{"compound": "V11Mo", "space_group": "Immm", "system": "-0.75% uniaxial strain along [010]", "method": "DFT-r2SCAN", "volume [Å³/atom]": 13.4}
{"compound": "Au2CuSb", "space_group": "P4/mmm, tetragonal", "method": "PET-MAD-S 1.6 (machine-learned potential)", "volume [Å³/atom]": 18.3}
{"compound": "Ti3Co5Al2", "space_group": "P4/mmm, tetragonal", "system": "+2.4% biaxial strain in the (001) plane", "method": "PET-OMat-S (machine-learned potential)", "volume [Å³/atom]": 12.9}
{"compound": "C5H13O3P", "space_group": "P21/c, monoclinic", "method": "rVV10", "volume [Å³/atom]": 8.8, "measured": "volume 8.98 Å³/atom (100 K, diffraction)"}